DFT results

B2 zirconium cobalt
functional: r²SCAN+D3
spin moment of Zr: 0.20 μB
spin moment of Co: 1.47 μB

O'3-sodium nickel dioxide (space group C2/m)
functional: PBE0
spin moment of Ni: 0.88 μB
measured: ordered moment 1 μB (monoclinic Jahn-Teller distorted layered structure, powder, for Ni, neutron diffraction)